Calculated properties

Crystal & Symmetry & Case & Functional & Remark & Result & experiment \\
\hline
LiSrTeF & #129 & - & r2SCAN & - & calculated VBM–CBM gap 3.11 eV & - \\
InCd2AgS4 & #8 & - & PBEsol & doubtful: the gap is so narrow that the bands may be crossed or inverted & calculated VBM–CBM gap 0.12 eV & - \\
CdCuLaAs2 & #156 & - & HSE06 & - & c13 33.19 GPa; c33 77.68 GPa; c44 14.65 GPa; Poisson's ratio (Hill) 0.296 & - \\
Ti4CdMg3N8 & #1 & - & PBEsol & - & harmonic mean of the directional hole effective masses 0.928 mₑ & - \\
Ge4SSeTe2 & #160 & R3m order with 30% unlike pairs & HSE06 & - & calculated VBM–CBM gap 0.56 eV & - \\
delafossite copper indium oxide & #166 & -1.5% uniaxial strain along [1-100], other dimensions held & SevenNet-l3i5+D3(BJ) (machine-learned potential) & without LO-TO splitting & highest-frequency Γ mode without LO–TO splitting 647 cm⁻¹ & unstrained CuInO2 (3-layer polytype, R-3m): highest zone-centre phonon = 678 cm⁻¹ (powder, Raman) \\
GaIn2Mg3Ba3 & #189 & +3% biaxial strain in the (11-20) plane & PBEsol & - & density of states within about 0.2 eV of the Fermi energy 0.854 states/eV per atom; half-trace of the in-plane stress tensor (compression negative) 1.333 GPa & - \\
Mo2Ge3 & C2/m & - & PBEsol & - & volume per atom 15.1 Å³/atom & - \\
CrMo2HfN4 & #187 & P-6m2 order with 14% unlike pairs & SevenNet-0 (machine-learned potential) & - & max. Γ phonon freq. (computed cell) 672.4 cm⁻¹; configurational energy (P3m1 ordering taken as zero) -3.750 meV per atom & - \\
In2Y2Ge2N & #139 & - & PET-OMAD-S (machine-learned potential) & - & formation enthalpy -0.43 eV per atom & - \\
GaCoFeV & #216 & +1.6% uniaxial strain along [001], other dimensions held & PBEsol & - & density of states within about 0.2 eV of the Fermi energy 0.816 states/eV per atom; average Fermi velocity 1.461 10⁵ m/s; spin polarization ratio near the Fermi energy 80.32 %; max. atomic spin moment m_s 0.551 Bohr magnetons; MCA energy (positive for easy-axis anisotropy) 0.004 meV per atom; magnetocrystalline anisotropy energy density (positive for an easy axis) 0.062 MJ/m³ & - \\
SnPdTi6 & #147 & - & r2SCAN & - & density of states within about 0.4 eV of the Fermi energy 1.083 states/eV per atom; configurational energy (Pm-3 ordering taken as zero) -22.23 meV per atom & - \\